Simulation summary

Q: What does r2SCAN give for CaAl2O4 (Fd-3m)?
A: The volume is 10.8 A^3/atom.
When CaAl2O4 (P21/c) is measured, the volume is 12.73 Å³/atom (diffraction).

Q: What does PET-MAD-S 1.6+D3(BJ) (machine-learned potential) give for ScAt3 (Cmcm) (remark: doubtful: it relaxed to a cell whose proportions differ from the given one's by over 8%)?
A: The volume is 35.9 A^3/atom.

Task: estimate the LDA result for La3ZnIn2 (P4/mmm, tetragonal) ((001) biaxial strain, ε = +2.25%).
Answer: volume 27.4 A^3/atom

Q: What does PET-MAD-S 1.6 (machine-learned potential) give for NbAlW10 (P-1, triclinic)?
A: The volume is 16.0 A^3/atom.

Task: estimate the MACE-MPA-0 (machine-learned potential) result for Ba2SrLu4O9 (R3, rhombohedral).
Answer: volume 16.0 A^3/atom

Task: estimate the rVV10 result for NiTeSe4 (P-1).
Answer: volume 23.8 A^3/atom

Task: estimate the HSE06 result for Zr2TiNb6 (Fmmm, orthorhombic).
Answer: volume 19.0 A^3/atom

Q: What does PBEsol give for Ba2ReH7 (Cm, monoclinic) ((001) biaxial strain, ε = +0.8%)?
A: The volume is 14.0 A^3/atom.

Task: estimate the r²SCAN+D3(BJ)-ATM result for Al5N4 (R-3m, rhombohedral).
Answer: volume 9.1 A^3/atom

Q: What does HSE06 give for Li2Ga (Cmcm) (-1% uniaxial strain along [010])?
A: The volume is 15.3 A^3/atom.
Experimentally, unstrained Li2Ga (Cmcm) has a volume of 15.83 Å³/atom (diffraction).

Task: estimate the rev-vdW-DF2 result for SrPdSb (P-6m2, hexagonal) (uniaxially strained by +3% along [1-100]).
Answer: volume 27.5 A^3/atom

Q: What does optB86b-vdW give for cubic CdSe (F-43m, cubic) (uniaxially strained by +3% along [110])?
A: The volume is 29.3 A^3/atom.
When unstrained CdSe (P63mc) is measured, the volume is 28.05 Å³/atom (diffraction).

Q: What does rev-vdW-DF2 give for ScZrN (P-6m2, hexagonal)?
A: The volume is 15.8 A^3/atom.

Q: What does rVV10 give for Zr3STe3Se2 (P1, triclinic)?
A: The volume is 28.7 A^3/atom.

Q: What does rev-vdW-DF2 give for WB2 (Pmmn)?
A: The volume is 9.5 A^3/atom.
As measured, WB2 (P6/mmm) has a volume of 8.03 Å³/atom (diffraction).

Task: estimate the HSE03 result for γ-MoC ((0001) biaxial strain, ε = -2%).
Answer: volume 9.8 A^3/atom

Q: What does r²SCAN0 give for RbLiWO4 (I-4, tetragonal) (uniaxially strained by -2.4% along [001])?
A: The volume is 18.2 A^3/atom.

Q: What does HISS give for Y2IrSi (Amm2, orthorhombic)?
A: The volume is 22.0 A^3/atom.

Q: What does TM give for CdCN2 (I-4m2, tetragonal)?
A: The volume is 16.8 A^3/atom.
In the lab, CdCN2 (R-3m) shows a volume of 13.10 Å³/atom (diffraction).

Task: estimate the HSE06 result for CaZn4Se5 (I-4m2, tetragonal).
Answer: volume 25.3 A^3/atom

Q: What does HSE06 give for WZ InP (uniaxially strained by +1.5% along [1-100])?
A: The volume is 25.9 A^3/atom.
Experiment gives unstrained InP (F-43m) a volume of 25.03 Å³/atom (diffraction).

Q: What does r²SCAN+rVV10 give for Ir2AlSi (Fm-3m)?
A: The volume is 13.2 A^3/atom.

Q: What does LDA give for AuPd (I41/amd, tetragonal)?
A: The volume is 15.4 A^3/atom.

Task: estimate the r²SCAN+D3(BJ) result for AsSeCl (R3m, rhombohedral).
Answer: volume 24.1 A^3/atom

Task: estimate the r2SCAN result for HfTi2V6Mn3 (Immm, orthorhombic).
Answer: volume 13.6 A^3/atom

Q: What does LDA give for Mg2Cd2Zn2Se3S3 (P1)?
A: The volume is 23.0 A^3/atom.

Q: What does HISS give for In2BiSbSe4 (P2/m, monoclinic)?
A: The volume is 27.7 A^3/atom.

Task: estimate the r2SCAN result for Cs2HgGeSe4 (I-42m, tetragonal).
Answer: volume 33.2 A^3/atom

Task: estimate the LDA result for Ca2OTe (I-42d, tetragonal).
Answer: volume 22.7 A^3/atom

Task: estimate the PET-OMat-S (machine-learned potential) result for MoNiGa (Imma, orthorhombic).
Answer: volume 13.3 A^3/atom

Q: What does PBE0 give for Zn4SSeTe2 (I-42m, tetragonal)?
A: The volume is 25.0 A^3/atom.

Task: estimate the AM05 result for In2PdNi (P4/mmm).
Answer: volume 16.1 A^3/atom